DFT results

As1 Mg3 Sb1 (C2/m) by r2SCAN → cell volume per atom 23.7 Å³/atom
Nb1 O8 Rb3 (I-42m), F_O defect (site 1 of 2), 1/16 substitution by vdW-DF2 → M_tot per cell 1 μ_B, highest spin moment of any atom 0.334 μ_B
2H-silicon carbide(10-10) surface (P63mc), hydrogen-terminated film, 21.4 Å thick by PBE+D3(BJ) → electron affinity χ 2.46 eV
Si (silicon) (C2/m), (110) face, hydrogen-terminated film, 6.5 Å thick by PBEsol → electron affinity χ 3.12 eV
tetragonal zirconium dioxide by PBEsol → cell length a 3.587 Å, lattice constant c 5.176 Å [lab value: a = 3.592, c = 5.179 Å (diffraction)]
Ba2 Co1 Mn1 O5 (P4/mmm) by WC → formation energy -2.20 eV atom⁻¹
fcc Ir (Fm-3m), neutral Ir vacancy, 27-atom cell, from the pure elements by MEAM (force field) → formation energy E_f 3.50 eV [lab value: Ir (Fm-3m): vacancy formation energy 1.97 eV]
Al5 Ga1 N6 (Cm) by PBE → cell length a 11.49 Å, cell parameter along the b axis 3.143 Å, lattice constant c 7.432 Å, ρ 3.692 g cm⁻³, mean distance to the closest neighbouring atom 1.905 Å, avg. distance from Ga to its 4 NNs 1.958 Å
Ga2O3 (gallium(III) oxide), (100)-cut slab, ~12 Å thick, outermost Ga replaced by In by RPBE → calculated E_gap 2.23 eV
Cd1 Mn1 Te2 (P-3m1) by MACE-MPA-0 (machine-learned potential) (remark: not the ground state; without LO-TO splitting) → highest optical phonon frequency at Γ 136 cm⁻¹
Mo (Im-3m), (110) surface, 13.2 Å film by revPBE (remark: doubtful: it includes the strain energy of another functional's geometry) → surface energy 2.73 J m-2 [lab value: Mo (Im-3m): mean surface energy 1.96 J/m² (solid at melting point)]
Hf1 O8 Ti1 Zr2 (I-42m), V_O^× defect (4-fold site), pure-element reservoirs, 24-atom supercell by PBEsol → formation energy E_f 5.77 eV
Ga2SeS, neutral S-on-Se antisite in a sheet, 36-atom cell by PW91 (remark: doubtful) → electron affinity χ 3.75 eV
S2 Se2 Ti1 Zr1 (P-3m1), O_i^× defect, calculated in a cell of 24 atoms by r2SCAN+rVV10 → density of electronic states g(E) within roughly 0.4 eV on either side of the Fermi level 0.337 states/eV per atom
YAl2N3 (P21/m), (100) surface, 11.1 Å film by AM05 → calculated direct gap E_g,dir 0.243 eV
Bi2 Pd1 Pt1 Y2(11-20) surface (R3m), 9.4 Å slab by PBEsol → electron affinity χ 3.61 eV
C1 Te1 W1 (Cmc21), 2D sheet, 2 ML by LDA → density of electronic states g(E) within roughly 0.2 eV on either side of the Fermi level 0.460 states/eV per atom
ZrSe3 (zirconium triselenide) (P21/m) by rev-vdW-DF2 → cell volume per atom 23.8 Å³/atom [lab value: volume 23.89 Å³/atom (diffraction)]
sinoite (disilicon dinitride oxide) by PET-OMat-S+D3(BJ) (machine-learned potential) → cell volume per atom 11.9 Å³/atom [lab value: volume 11.82 Å³/atom (diffraction)]
C3 Hf1 Ta2(10-10) surface (P-3m1), 11.0 Å slab by PBEsol → electron work function 4.49 eV
Ga5AlP3As3 (Pm), Te substituting for As (site 2 of 3), 1 in 6 by r2SCAN (remark: doubtful) → ΔE_sub 1.44 eV
Mg1 Sb2 Sn1 (R3m), In_Sn defect, 1/7 substitution by PET-OMat-S (machine-learned potential) → ΔE_sub 0.01 eV
MoSeTe (Pnma), sheet, 3 layers by PBE+D3(BJ) → electron work function 4.56 eV
In1 N3 Sc1 Y1(110) surface (I4mm), 9.4 Å slab by revTPSS → ionization energy 3.62 eV